Computed values

According to HSE06@PBE, ordered InTe0.25Se0.5S0.25 in P3m1, no. 156 has a theoretical widest band gap in the vicinity of the Fermi level of 0.862 eV and a theoretical gap between the highest occupied and lowest unoccupied levels of 0.862 eV.
At the rev-vdW-DF2 level, a sheet of 2H-tungsten disulfide in P63/mmc, no. 194 (layer count 5) shows an ionization energy of 5.4 eV. In the lab, WS2 (R3m) shows an ionisation energy of 5.74 eV (film, 1 layer).
At the PBEsol level, NiPdSi in Amm2, no. 38 shows a formation energy of -0.6 eV/atom.
At the r²SCAN+rVV10 level, the point defect Zn_Hg in ordered Mg0.5Hg0.5In2S4 in F-43m, no. 216 (1 out of 4) (remark: doubtful: it includes the strain energy of another functional's geometry) shows a substitution energy of -1.3 eV.
At the PBE level, the point defect Cd_Li in ordered Na0.5Li0.5AgCl2 in Pmm2, no. 25 (1 out of 4) shows a theoretical widest band gap in the vicinity of the Fermi level of 1.430 eV and a theoretical gap between the highest occupied and lowest unoccupied levels of 0.000 eV.
According to LDA, Cr2Ti3N5 in C2/m, no. 12 has a net spin moment of 0.4 Bohr magnetons per atom.
According to PBE, ordered Ge0.5Si3.5C in Cm, no. 8 has a volumetric mass density of 3.019 g/cc, an average distance from each atom to its closest neighbor of 2.027 Å, a lattice constant a of 18.61 Å, a b-axis lattice constant of 3.530 Å, a unit-cell edge length c of 5.095 Å and a β angle of the conventional unit cell of 105.5 °.
At the PBE level, ordered Ga0.6Al0.4P0.6As0.4 in R3m, no. 160 shows a theoretical smallest direct gap of 1.343 eV.
According to r²SCAN, the point defect Te_Hg× (site 2 of 2) in Hg3Cd3Se2STe3 in Cm, no. 8 (36 atoms/cell) (remark: doubtful) has a total spin moment per cell of 0.000 μ_B.
At the MACE-MPA-0 (machine-learned potential) level, HfTiZr2O8 in P-1 shows an average volume per atom of 12 Å3/atom.
At the PBEsol level, NiMgH2 in P4/mmm, no. 123 (ε_biaxial = +1%, strain plane (001) in the ordered-cell basis) shows a lattice constant a of 3.285 Å and a unit-cell edge length c of 3.124 Å.
At the B3LYP level, a sheet of BiSbN2F2 in C2/c (1 layer) shows a theoretical smallest direct gap of 3.368 eV.
According to vdW-DF, the (10-10) surface of HfTi2N3 in P-3m1 (7.9 Å film) has a DOS within ~0.2 eV of E_F of 0.493 states/eV per atom.
According to RPBE, c-boron nitride (remark: doubtful: it includes the strain energy of another functional's geometry) has a formation energy of -1.0 eV/atom. When BN (F-43m) is measured, the formation enthalpy is -266.9 kJ/mol (powder, 298.15 K, fluorine bomb calorimetry).
According to revTPSS, ordered ScInAl0.5Ga1.5O6 in R3, no. 146 has a CBM effective mass of 0.28 m_e.
At the LDA level, the point defect Ge_Sb (next to 4 Ga) in ordered In0.4Ga0.6Sb in Imm2, no. 44 (doped with 20% germanium) shows a theoretical gap between the highest occupied and lowest unoccupied levels of 0.000 eV.